First-principles data

HSE06@PBE gives MgZnCl4 (space group No. 65) a theoretical smallest direct gap of 4.707 eV.
EAM (force field) predicts that Mg2Cu (space group Fddd) (-2% uniaxial strain along [010]) (remark: doubtful: it relaxed to a cell whose proportions differ from the given one's by over 8%) has an elastic strain energy of 1.336 meV per atom and a stress along the uniaxial loading direction (positive for tension) of -1.106 GPa.
DFT-PBE gives B8 iron(II) oxide (space group No. 194) (+1.5% axial strain in the [11-20] direction) a volume of 10 Å³/atom. Experiment gives unstrained FeO (R-3m) a volume of 10.05 Å³/atom (10 K, diffraction).
PBE+U gives SrMnAs2O7 (space group No. 2) an E_f of -2.2 eV/atom.
SevenNet-l3i5 (machine-learned potential) gives Ga3AlP4 (space group No. 156) an E_f of -0.5 eV/atom.
PBE+D3(BJ) predicts that Ga2PSb (space group No. 115) has a G_VRH of 39.51 GPa, an E_VRH of 97.82 GPa, a single-crystal elastic constant C11 of 122.7 GPa, a single-crystal elastic constant C12 of 20.47 GPa, a single-crystal elastic constant C13 of 43.31 GPa and a single-crystal elastic constant C33 of 100.3 GPa.
DFT (LDA) predicts that Ga7P6As (space group No. 160) has a theoretical smallest direct gap of 1.244 eV.
SevenNet-0 (machine-learned potential) gives gahnite (zinc aluminate) ((001) biaxial strain, ε = +2.4%) a volume of 10 Å³/atom. Experimentally, unstrained ZnAl2O4 (Fd-3m) has a volume of 9.44 Å³/atom (diffraction).
DFT-PBE predicts that cubic zirconia (space group No. 225) has a CBM effective mass of 0.81 m0.
DFT-PBEsol gives GeSi2P4 (space group No. 11) ((100) biaxial strain, ε = +2.4%) an elastic strain energy of 8.566 meV per atom and a direction-averaged in-plane stress σip (positive for tension) of 2.629 GPa.
DFT-PBE gives Hf3Nb3C5 (space group No. 8) an E_f of -0.9 eV/atom.
PW91 predicts that BaPbZr2O6 (space group No. 25) ((001) biaxial strain, ε = +2%) has an elastic strain energy of 9.797 meV per atom and a direction-averaged in-plane stress σip (positive for tension) of 5.149 GPa.
MACE-MPA-0 (machine-learned potential) predicts that Ba2TiMoS6 (space group No. 164) has a volume of 23 Å³/atom.
DFT-PBEsol predicts that Hf2Zr3CN4 (space group No. 166) ((0001) biaxial strain, ε = +0.5%) has a volume of 12 Å³/atom.
DFT-PBEsol predicts that ZnSnSSe (space group No. 156) has a CBM effective mass of 0.13 m0.
DFT-r2SCAN gives AlBN2 (space group P3m1) (-4.5% biaxial strain in the (0001) plane, other dimensions held) a theoretical energy gap of 4.3 eV.